First-principles data

Within r2SCAN+rVV10, a sheet of 3R-MoSe2 [R3m] (2 layers) is found to have an electron affinity χ of 4.03 eV.

Within RPBE, the neutral aluminum vacancy (V_Al) (site 2 of 2) in ScAl2InO6 [R3, rhombohedral] (calculated in a cell of 40 atoms) is found to have a cell spin magnetic moment of 2.999 μB and a largest on-site spin moment of 0.422 μB.

Within EAM (force field), Fe2CoAl [P4/mmm, tetragonal] (remark: doubtful: it relaxed to a cell whose proportions differ from the given one's by over 8%) is found to have a bulk modulus of 130 GPa.

In the lab, SnSe (orthorhombic (GeS-type, Pnma)) shows an electron affinity of 4.03 eV ((100) face, photoemission plus optical absorption). A sheet of α-SnSe [Pnma, orthorhombic] (3L) was studied in LDA, where its electron affinity χ equals 3.86 eV.